First-principles data

formula, space group, theory, cell volume per atom [Å³ per atom], observed
AlMn2Zn, "Fm-3m, cubic", r2SCAN, 14.1, -
Ca6F36TiZr5, "C2/m, monoclinic", PBE0, 19.2, -
TlSe-type InTe2Tl, "I4/mcm, tetragonal", PBEsol, 31.5, volume 32.38 Å³/atom (diffraction)
NbCrSi, P-62m, r2SCAN, 14.7, -